- trigonal ordered Ga0.5Al0.5N in #156: PBEsol0 calculated band gap Eg 4.54 eV
- rhombohedral ordered Ge0.6Si0.4 in #166, (0001) in-plane biaxial strain of +2.4%: r2SCAN strain energy Es 15.16 meV per atom, avg. in-plane stress (+ = tension) 4.466 GPa
- CaPd2P2 in I4/mmm, +1% biaxial strain in the (001) plane: PET-OMat-S (machine-learned potential) (remark: without LO-TO splitting) ω_max(Γ) 419 1/cm
- rhombohedral VTaCSi in #160, -2% [0001] uniaxial strain: PBE mean atomic volume 12.9 A^3/atom
- triclinic Ag2PbP2O7 in #2: HSE06@PBE calculated Eg^dir 3.789 eV
- Co2Ni3Cu2 in Cm, -1.6% uniaxial strain along [001]: PBEsol mean density of states in a window of roughly ±0.2 eV centred on EF 1.102 states/eV per atom, spin polarization near the Fermi level -67.92 %, maximum spin magnetic moment on a single atom 1.664 μB, strain energy Es 1.497 meV per atom, uniaxial stress (+ tensile, − compressive) -2.799 GPa
- Ta5NbN6 in Cm: revTPSS mean density of states in a window of roughly ±0.4 eV centred on EF 0.113 states/eV per atom
- cubic PbOSe in #198: PBEsol lowest zone-centre optic mode frequency (negative when imaginary) 51.94 1/cm
- MgCr2S4 in Fd-3m: r2SCAN maximum spin magnetic moment on a single atom 3.066 μB
- tetragonal BaPdF4 in #140, (110) in-plane biaxial strain of -0.75%: RPBE calculated Eg^dir 1.249 eV
- monoclinic InSe in C2/m, +2.25% uniaxial strain along [010]: PET-OMAD-S+D3(BJ) (machine-learned potential) (remark: without LO-TO splitting) ω_max(Γ) 220 1/cm; vs measured: unstrained InSe (gamma (layered), R3m): highest zone-centre phonon 227 cm⁻¹ (Raman)
- HfTiSi in F-43m: PBE enthalpy of formation 0.52 eV atom⁻¹
- cubic ErYZnCd in #216: PET-OMat-S (machine-learned potential) polycrystalline P-wave velocity 3.543 km/s, aggregate shear-wave velocity VS 1.934 km/s, ΘD (elastic) 221.3 K
- orthorhombic PtIrGeSi in #31, -1% [010] uniaxial strain: PBEsol mean atomic volume 15.0 A^3/atom
- orthorhombic W2Ag in #69: LAK (remark: doubtful: it includes the strain energy of another functional's geometry) enthalpy of formation 0.59 eV atom⁻¹
- tetragonal PdCo4Si10 in #139: PBE density ρ 5.136 g/cm3, ⟨dNN⟩ 2.321 Å, lattice parameter a 3.786 Å, lattice constant c 28.11 Å, avg. NN distance at the Pd site (8 neighbors) 2.524 Å
- trigonal ordered WS0.75Se1.25 in #156, +2% biaxial strain parallel to (0001), zero out-of-plane strain: revTPSS calculated band gap Eg 0.35 eV
- trigonal ordered MgS0.5Se0.5 in #156, under 4 GPa: PBE mean atomic volume 23.2 A^3/atom
- Sn in Pm-3m: r²SCAN+D3(BJ) mean Fermi speed 13.60 10⁵ m/s
- MnPdPt2O6 in Cmmm: PBE+U net magnetization 0.00 μB per atom
- monoclinic HfSi2O6 in #5, (001) in-plane biaxial strain of -0.8%: PBE largest Si–ligand distance in the first coordination shell 1.640 Å, strain component in the direction normal to (001) 0.318 %
- tetragonal SnCdO2 in #99, under 4 GPa: PBE0@PBE calculated Eg^dir 1.916 eV
- orthorhombic KSn3P3 in #62, -2.4% [010] uniaxial strain: PET-MAD-S 1.6 (machine-learned potential) strain energy Es 3.857 meV per atom, uniaxial stress (+ tensile, − compressive) -1.808 GPa
- tetragonal CdSn2ZnO4 in #99, under 1.5 GPa: PBE+D3(BJ) (remark: doubtful: the gap is so narrow that the bands may be inverted) CBM effective mass 0.50 m_0
- trigonal MgSnZn4O6 in #156: MACE-MPA-0 (machine-learned potential) enthalpy of formation -1.66 eV atom⁻¹
- orthorhombic ordered CrP0.5As0.5 in #31, +2% [010] uniaxial strain: TPSS net magnetization 0.48 μB per atom
- TiNbRu4IrAl3 in Amm2, -0.75% biaxial strain in the (100) plane: PBEsol mean atomic volume 13.9 A^3/atom
- HfSTe, sheet: PBEsol (remark: without LO-TO splitting) ω_max(Γ) 294 1/cm
- GeYSb3Te7 in P3m1: PBEsol direction-averaged hole mass mh (harmonic mean) 0.122 m_0
- tetragonal ordered Mg0.4Zn0.6O in #119, under 6 GPa: PBE lattice parameter a 3.240 Å, lattice constant c 22.40 Å, density ρ 4.585 g/cm3, ⟨dNN⟩ 1.964 Å, minimum distance from Mg to its nearest neighbors 1.954 Å, largest Mg–ligand distance in the first coordination shell 1.954 Å
- LiInHf2O6 in R3, +2% uniaxial strain along [0001], other dimensions held: WC calculated Eg^dir 3.793 eV
- rhombohedral Al3P3N8 in #166: PET-OMAD-S (machine-learned potential) (remark: without LO-TO splitting) ω_max(Γ) 968 1/cm